Computed values

| Compound | Space group | System | observed | Theory | Remark | Result |
|---|---|---|---|---|---|---|
| antiperovskite InLa3O | - | - | - | r2SCAN+rVV10 | - | atomic volume 25.9 A^3/atom |
| Mo2ScKO8 | P-3m1, no. 164 | - | - | r2SCAN+rVV10 | - | shear modulus μ 20 GPa; Young's modulus 52 GPa |
| Ba2CaBi2 | Cmc21 | - | - | r2SCAN meta-GGA | - | shear modulus μ 13 GPa; Young's modulus 34 GPa |
| Sc3AlO6 | R-3 | temperature: 300, grain: 20, mass of: Al, mass: 69.7 | - | Boltzmann equation in r2SCAN, with Al's mass set to 69.7 | - | mean LTC at room temperature and 20 nm grain size from BTE calculations with the r2SCAN meta-GGA after changing one element's atomic mass 5.01 W/(m·K) |
| Ta3Ti5Ba3NaO21 | Cmc2_1, no. 36 | - | - | DFT-LDA | - | enthalpy of formation -3.33 eV/atom |
| CuSbSe | Pmn21 | - | - | r2SCAN, harmonic | - | lowest optical phonon frequency ω_opt(Γ) in r2SCAN (< 0 if imaginary) 61 cm-1; r2SCAN wavenumber of the highest optical mode at Γ excluding the non-analytical term 197 cm-1; lowest wavenumber of the cell-doubling phonons calculated with r2SCAN (negative if imaginary) 39 cm-1; frequency of the most unstable phonon mode from r2SCAN (negative, or 0 if all modes are stable) 0 cm-1; maximum phonon frequency (r2SCAN) 197 cm-1; average phonon frequency (r2SCAN) 122 cm-1 |
| Al4InTi5 | P4/mmm, no. 123 | - | - | r2SCAN meta-GGA | - | bulk modulus K 118 GPa |
| CdHg3Te4 | P-43m, no. 215 | - | - | Boltzmann equation in r2SCAN | - | relative coherence contribution to the lattice thermal conductivity at room temperature (r2SCAN) 10.84 %; mean relative phonon linewidth at room temperature (r2SCAN) 6.4 % |
| PbGeTeO6 | P312, no. 149 | - | - | DD-RSH-CAM with spin-orbit coupling | - | calculated band gap 4.50 eV |
| tenorite (CuO) | - | - | - | r2SCAN, with a whole hole | - | full-core-hole (FCH) O 1s photoabsorption cross section at the lowest-energy peak 0.892 Mb; position of the first O K-edge XANES peak (full core hole) 529.97 eV; O K-edge E_0 (first inflection, FCH) 529.5 eV; O K-edge XANES main peak position with a full core hole 534.0 eV |
| BeMgSi2P4 | I-4, no. 82 | - | - | phonons at Γ and the response to a field (r2SCAN+rVV10) | - | ε_s (AMSET input) 10.2; effective polar optical phonon energy 61 meV |
| Lu5Re2O12 | C2/m | - | - | r2SCAN meta-GGA | - | atomic volume 12.5 A^3/atom |
| zinc blende AlSb | - | - | refractive index = 3.4 (zincblende, 300 K) | HSEsol, of the electrons alone, at long wavelengths | - | optical anisotropy Δn 0.000; refractive index n 3.159 |
| (21-30) 8H-ZnS surface | - | - | - | r2SCAN meta-GGA | - | γ_surf 0.62 J/m^2 |
| luzonite (Cu3AsS4) | - | temperature: 300, mass of: As, mass: 10.8 | - | Boltzmann equation in r2SCAN+rVV10, with As's mass set to 10.8 | without scattering by electrons | orientation-averaged phonon thermal conductivity at room temperature from the Boltzmann transport equation using r²SCAN and a modified mass for one element 5.68 W/(m·K); lattice thermal conductivity along the most conductive direction at room temperature (BTE, r2SCAN, atomic mass of one element changed) 5.92 W/(m·K); smallest principal component of the lattice thermal conductivity tensor at room temperature from the Boltzmann transport equation with r²SCAN and a modified mass for one element 5.19 W/(m·K); ratio of κ_ph along the most conductive direction to that along the least conductive at room temperature with one element assigned a different mass (Boltzmann transport, r²SCAN meta-GGA) 1.14; r2SCAN BTE isotope-pure κ_ph at room temperature, averaged over directions, with one element assigned a different mass 5.70 W/(m·K); κ_ph,a (300 K, r2SCAN BTE, modified mass for one atomic species) 5.92 W/(m·K) |
| IrFe3Sc2 | R-3m, no. 166 | - | - | r2SCAN meta-GGA | - | atomic volume 15.3 A^3/atom |
| (0001) PtS2 surface | R-3m, no. 166 | - | - | r2SCAN+rVV10 | - | γ_surf 0.17 J/m^2 |
| Mg4Nb2O9 | P21/c | - | - | HSE06 hybrid DFT | - | ion-clamped dielectric constant 3.97; lowest optical phonon frequency at Γ -77 cm-1; highest zone-centre phonon wavenumber with the longitudinal-optical (LO) correction 852 cm-1 |
| delta-HfN | - | - | resistivity = 32 μΩ cm (NaCl type) | the Boltzmann equation for a metal (on r2SCAN's electron-phonon coupling, with PBEsol's spin-orbit correction) | - | electronic mean free path ℓ at room temperature from r²SCAN, with any spin–orbit coupling correction included 4.3 nm; phonon-limited electrical resistivity at room temperature 16.33 μΩ·cm; r2SCAN resistivity of a square wire of width 8 nm at room temperature, including any spin-orbit correction 22.7 μΩ·cm; electron transport relaxation time τ_tr at room temperature (Drude model, r2SCAN, incl. any SOC correction) 3.6 fs; resistivity along the most resistive direction divided by that along the least resistive (r²SCAN, any spin-orbit correction included) 1.00; ρ_ph(300 K) along the best-conducting direction (r2SCAN, SOC-corrected where applicable) 16.33 μΩ·cm |
| β-GaLiO2 | - | - | - | strained cells' levels (r2SCAN, without spin-orbit coupling) | - | conduction-band deformation potential 1.8 eV |
| Al3AgAs2Te2 | P-4m2, no. 115 | - | - | r2SCAN+rVV10 | - | energy separation between the highest and second-highest valence bands at the VBM k-point 1.43 eV; minimum splitting between the top two valence bands near the VBM 0.00 eV; magnitude of the exchange splitting of the valence band edge 0.00 eV |
| wurtzite LaN | - | - | LaN (Fm-3m): density = 6.9 g/cm³ (X-ray density), cohesive energy = 1205 kJ/mol, or 6.244 eV per atom (heats of formation) | r2SCAN+rVV10 | - | density 5.86 g/cm³; decomposition energy ΔE_d (compound minus competing phases) 56 meV atom⁻¹; cohesive energy 6.05 eV/atom |
| CuLu3O6 | P-1, no. 2 | - | - | r2SCAN+U+rVV10 | - | shear modulus μ 76 GPa; Young's modulus 199 GPa |
| rock salt LuN | - | - | smallest direct gap = 1.55 eV (optical absorption edge) | HSE06 hybrid DFT | - | calculated min. direct gap 1.58 eV |